Task: estimate the DFT (PBE) result for Co11Mo2NiTa2 (Amm2) (-2.25% isotropic strain within the (001) plane).
Answer: density of states within about 0.4 eV of the Fermi level 0.887 states/eV per atom, spin polarisation near the Fermi level -3.37 % and largest spin moment on one atom 0.169 μB

Q: What does revPBE+D3(BJ) give for Ag5I2PS4 (Amm2) (+2% isotropic strain within the (001) plane)?
A: The energy relative to the unstrained cell is 2.370 meV/atom and the mean in-plane stress, positive in tension is 0.797 GPa.

Task: estimate the vdW-DF-cx result for MoP (P-6m2) (-1% biaxial strain in the (10-10) plane).
Answer: volume 14.1 Å³/atom
In experiments on unstrained MoP (P-6m2), the volume is 14.35 Å³/atom (diffraction).

Task: estimate the r2SCAN meta-GGA result for GeLi2MoO6 (R-3).
Answer: volume 9.5 Å³/atom

Task: estimate the r2SCAN meta-GGA result for AgBiSe2 (P3m1) (remark: doubtful: it includes the strain energy of another functional's geometry).
Answer: formation energy -0.17 eV/atom
As measured, AgBiSe2 (P-3m1) has a formation enthalpy of -94.1 kJ/mol, or -0.244 eV/atom (298 K, EMF).

Q: What does DFT (PBEsol) give for InN2Y (P4/mmm)?
A: The shear modulus (Hill average) is 107.9 GPa, the Young's modulus (Hill average) is 266.1 GPa, the elastic constant C11 is 321.2 GPa, the elastic constant C12 is 79.63 GPa, the elastic constant C13 is 98.86 GPa and the elastic constant C33 is 300.8 GPa.

Q: What does DFT-LDA give for CdO2Zn (P4/mmm)?
A: The formation energy is -1.09 eV/atom.

Q: What does PBE+SOC give for IrMn3 (P6_3/mmc) (under uniaxial strain of -2.25% in the [1-100] direction)?
A: The density of states within about 0.2 eV of the Fermi level is 1.095 states/eV per atom.

Q: What does DFT (PBEsol) give for BaBiFeO6Sr (F-43m)?
A: The largest spin moment on one atom is 2.469 μB.

Q: What does PET-MAD-S 1.6 (machine-learned potential) give for CsLaSeTe (Pmm2)?
A: The formation energy is -1.62 eV/atom.

Q: What does WC give for BaTiO3 (Pm-3m) (on the lattice of PbTiO3)?
A: The mean electron effective mass is 0.55 m_e.
Measurements on unstrained BaTiO3 (phase not stated) find an electron mass of 10 m_e (smallest effective mass, slightly oxygen-deficient).

Q: What does DFT (PBEsol) give for BaCaHf2O6 (P4/mmm)?
A: The lowest optical phonon at the zone centre (negative if imaginary) is -139.5 cm⁻¹.